Within PBEsol, Cd incorporated on the In sublattice in AlInGa2P4 (space group I-42m) (on 1 of 4 sublattice sites) is found to have a computed maximum gap around the Fermi energy of 1.361 eV and a computed energy of the lowest unoccupied state relative to the highest occupied state of 0.000 eV. Within rSCAN, a neutral Ga vacancy (site 1 of 2) in Ga2AlSb3 (space group P3m1) (24-atom cell) is found to have a computed maximum gap around the Fermi energy of 0.354 eV and a computed energy of the lowest unoccupied state relative to the highest occupied state of 0.000 eV. Vanadium incorporated on the Mo sublattice in WMoSe4 (space group P-6m2) ((0001)-oriented, in-plane biaxial strain of -1.2%, 1 of 4 sites doped) was studied in PBE+D3(BJ) (remark: doubtful: the moment doesn't fit the electron count, so bands are partly filled on this k-mesh), where its computed maximum gap around the Fermi energy equals 0.642 eV and its computed energy of the lowest unoccupied state relative to the highest occupied state equals 0.000 eV. Experimentally, Mo0.5W0.5Se2 (monolayer, P63/mmc) has an optical gap of 1.57 eV (monolayer, 300 K, photoluminescence). Within PBEsol, a neutral Al-on-In antisite defect in In2GaAlO6 (space group P-6m2) (30-atom supercell) is found to have a computed maximum gap around the Fermi energy of 1.715 eV and a computed energy of the lowest unoccupied state relative to the highest occupied state of 1.715 eV. Within HSE06@PBE, S incorporated on the Se sublattice (next to 1 Bi and 2 Sb) in a sheet of BiSbSe2Te (on 1 of 8 sublattice sites) is found to have a computed maximum gap around the Fermi energy of 1.390 eV and a computed energy of the lowest unoccupied state relative to the highest occupied state of 1.390 eV. Within PBE0@PBE, a neutral S-on-Se antisite (site 1 of 3) in Sb4SSe3Te2 (space group P1) (30-atom cell) is found to have a computed maximum gap around the Fermi energy of 1.195 eV and a computed energy of the lowest unoccupied state relative to the highest occupied state of 1.195 eV. Within r²SCAN, 2H-silicon carbide is found to have a computed maximum gap around the Fermi energy of 2.660 eV and a computed energy of the lowest unoccupied state relative to the highest occupied state of 2.660 eV. Experimentally, SiC (P63mc) has a band gap of 3.3 eV (2H). S incorporated on the P sublattice (next to 2 B) in GaB2P3 (space group I-4m2) (on 1 of 15 sublattice sites) was studied in LDA, where its computed maximum gap around the Fermi energy equals 0.391 eV and its computed energy of the lowest unoccupied state relative to the highest occupied state equals 0.000 eV. CaMgAsI (space group Pmm2) was studied in LDA, where its computed maximum gap around the Fermi energy equals 0.950 eV and its computed energy of the lowest unoccupied state relative to the highest occupied state equals 0.950 eV. Within HSE06@PBE, a neutral Te-on-Se antisite (site 5 of 5) in Ga6TeSe5 (space group Cm) (36-atom cell) is found to have a computed maximum gap around the Fermi energy of 1.319 eV and a computed energy of the lowest unoccupied state relative to the highest occupied state of 1.319 eV. Bi incorporated on the Te sublattice (site 3 of 4) in WMoTe4 (space group P-3m1) (on 1 of 24 sublattice sites) was studied in LDA, where its computed maximum gap around the Fermi energy equals 0.634 eV and its computed energy of the lowest unoccupied state relative to the highest occupied state equals 0.000 eV. Within GFN1-xTB (tight binding), W2SSe3 (space group P3m1) is found to have a computed maximum gap around the Fermi energy of 1.401 eV and a computed energy of the lowest unoccupied state relative to the highest occupied state of 1.401 eV. Within rSCAN, C incorporated on the N sublattice (site 2 of 6) in YScInN3 (space group Cm) (on 1 of 12 sublattice sites) is found to have a computed maximum gap around the Fermi energy of 0.872 eV and a computed energy of the lowest unoccupied state relative to the highest occupied state of 0.000 eV. Cs2SnBrI5 (space group I4mm) was studied in PBE0, where its computed maximum gap around the Fermi energy equals 2.206 eV and its computed energy of the lowest unoccupied state relative to the highest occupied state equals 1.805 eV. Experiment gives Cs2SnBrI5 (alloy, Fm-3m) an optical gap of 1.38 eV (film, UV-vis-NIR absorption edge). Ga substituting for Si in ZrSiO4 (space group F-43m) (1 in 4) was studied in LDA, where its computed maximum gap around the Fermi energy equals 4.733 eV and its computed energy of the lowest unoccupied state relative to the highest occupied state equals 0.000 eV. As measured, undoped ZrSiO4 (I41/amd) has a band gap of 7.1 eV (estimate from synchrotron-excited luminescence spectra). Within rVV10, Cd incorporated on the In sublattice in indium(I) chloride (space group Cmcm) (with 12.5% cadmium) (remark: doubtful: the moment doesn't fit the electron count, so bands are partly filled on this k-mesh) is found to have a computed maximum gap around the Fermi energy of 0.506 eV and a computed energy of the lowest unoccupied state relative to the highest occupied state of 0.000 eV.